According to PET-OMAD-S+D3(BJ) (machine-learned potential), Sb$_{4}$Sc$_{3}$BiSe$_{6}$Te$_{6}$ [Pm, monoclinic] has an average volume per atom of 26 Å3/atom.

At the PET-MAD-S 1.6 (machine-learned potential) level, In$_{2}$GaPSb$_{2}$ [I$\bar{4}$m2, tetragonal] shows an average volume per atom of 30 Å3/atom.

At the LDA level, Cd$_{2}$HgS$_{2}$Se [Cmc2$_{1}$, orthorhombic] shows an average volume per atom of 25 Å3/atom.

When NiWO4 (P2/c) is measured, the volume is 10.65 Å³/atom (diffraction). According to PBEsol, NiWO$_{4}$ [P2/c, monoclinic] (remark: not the ground state) has an average volume per atom of 10 Å3/atom.